First-principles data

trigonal SrFe2F6 (P-31m)
functional: r²SCAN+rVV10
volume per atom: 14.4 Å³ per atom

trigonal Zr3SeTe5 (P3m1), -1.6% equibiaxial strain in (0001)
functional: LDA
DOS near EF (about ±0.2 eV): 0.313 states/eV per atom

triclinic CdAlGaSe3Te (P1)
functional: GGA-PBEsol
volume per atom: 26.9 Å³ per atom

monoclinic NbPtS3Se (Pm)
functional: SCAN+rVV10
volume per atom: 19.3 Å³ per atom

NbO-type molybdenum mononitride
functional: r²SCAN
DOS near EF (about ±0.2 eV): 0.362 states/eV per atom
intraband plasma frequency ωp (isotropic average): 5.306 eV
(ρλ)_avg over directions: 10.19 10⁻¹⁶ Ω m²

W2TiMoTe8 (Pmm2)
functional: rVV10
incompressibility: 39 GPa

Ti2Cu2Si2AsP (P4mm)
functional: GGA-PBEsol
formation energy from the elements: -0.61 eV per atom

monoclinic Ag2HgGeS2Te2 (C2), -4.5% uniaxial strain parallel to [010]
functional: HSE06
calculated smallest direct gap: 0.737 eV

half-Heusler TiRhBi
functional: HSE06
remark: without LO-TO splitting
top zone-centre optical mode: 216 1/cm

trigonal ZrSn2S3Se3 (P3m1)
functional: rVV10
formation energy from the elements: -0.76 eV per atom

monoclinic Ca2WSe5 (C2)
functional: GGA-PBEsol
remark: doubtful
εs: 25.2

Y2SSe2 (Immm), +3% biaxial strain in the (100) plane, other dimensions held
functional: HSE06
calculated smallest direct gap: 2.489 eV

tetragonal YAgCuSi2 (I-4m2)
functional: LDA
volume per atom: 16.2 Å³ per atom

La2CoNiO6 (R-3)
functional: HSE06
volume per atom: 11.3 Å³ per atom

ZnSiN2 (I-42d), +1% biaxial strain in the (110) plane
functional: r²SCAN
elastic strain energy: 2.865 meV/atom
mean biaxial stress (tension positive): 4.441 GPa

trigonal ZrPtSe3Te (P3m1)
functional: vdW-DF
formation energy from the elements: -0.87 eV per atom

tetragonal BaCoPtP2 (I-4m2)
functional: r²SCAN+rVV10
volume per atom: 19.4 Å³ per atom

SrTa2Si2C (P4/mmm), on the lattice of SrMo2Si2C
functional: r²SCAN
(ρλ)_c: 57.75 10⁻¹⁶ Ω m²

sphalerite-type cadmium telluride, at 3 gigapascals
functional: AM05
volume per atom: 32.9 Å³ per atom
measured: CdTe (F-43m) at ambient pressure: volume = 34.01 Å³/atom (diffraction)

cubic K2HgSe (Fm-3m)
functional: GGA-PBEsol
elastic stiffness constant C44: 14.13 GPa
Poisson's ratio (Voigt–Reuss–Hill average): 0.255
longitudinal sound velocity vl (polycrystalline): 2.710 km/s
polycrystalline shear wave velocity: 1.554 km/s
θD from the mean sound velocity: 165.0 K

rock-salt ZrC (Fm-3m), -1% uniaxial strain along [111]
functional: r²SCAN
DOS near EF (about ±0.2 eV): 0.132 states/eV per atom
elastic strain energy: 1.651 meV/atom
σ_uniaxial (tensile > 0): -4.047 GPa

RbBC (P63/mmc)
functional: WC
DOS near EF (about ±0.2 eV): 0.073 states/eV per atom

LaAgMg5 (P4/mmm)
functional: HSEsol
DOS near EF (about ±0.4 eV): 0.643 states/eV per atom
max. Γ phonon freq. (computed cell): 228.3 1/cm

Ta2Ru2PtCo3 (C2/m)
functional: LDA
formation energy from the elements: -0.31 eV per atom

orthorhombic PbHgSn2Se4 (Pmmm)
functional: MACE-MPA-0 (machine-learned potential)
formation energy from the elements: -0.38 eV per atom

tetragonal CaGd2InS (P4/mmm)
functional: SevenNet-0 (machine-learned potential)
remark: not the ground state
formation energy from the elements: -0.93 eV per atom

rhombohedral ordered Ca2NCl0.5I0.5 (R-3m)
functional: SevenNet-l3i5 (machine-learned potential)
formation energy from the elements: -1.41 eV per atom

monoclinic Sn2PbO6 (Cm)
functional: GGA-PBEsol
directional harmonic mean hole mass ⟨1/mh*⟩⁻¹: 2.393 m₀
shear modulus (VRH average): 39.44 GPa
modulus of elasticity (Hill average): 105.7 GPa
max. Γ phonon freq. (computed cell): 702.9 1/cm
enthalpy of mixing ΔH_mix from the C2/m end members PbO2 and SnO2: 8.157 meV/atom
Poisson's ratio (Voigt–Reuss–Hill average): 0.340

Sc2FeCuCo4C2 (I4/mmm)
functional: HSE06
remark: doubtful: the cells may be in different spin or electronic states, so their differences needn't come from the stated change
formation energy from the elements: 0.15 eV per atom

tetragonal ordered PbS0.5Se0.5 (I41/amd)
functional: optB88-vdW
remark: without LO-TO splitting
top zone-centre optical mode: 167 1/cm

tetragonal WSi (P4/nmm), -1% uniaxial strain parallel to [100]
functional: LDA
min. optical phonon freq. at Γ (imag. as negative): 171.7 1/cm

monoclinic Li2TlRhO4 (P2/m)
functional: HSE06
remark: without LO-TO splitting
top zone-centre optical mode: 510 1/cm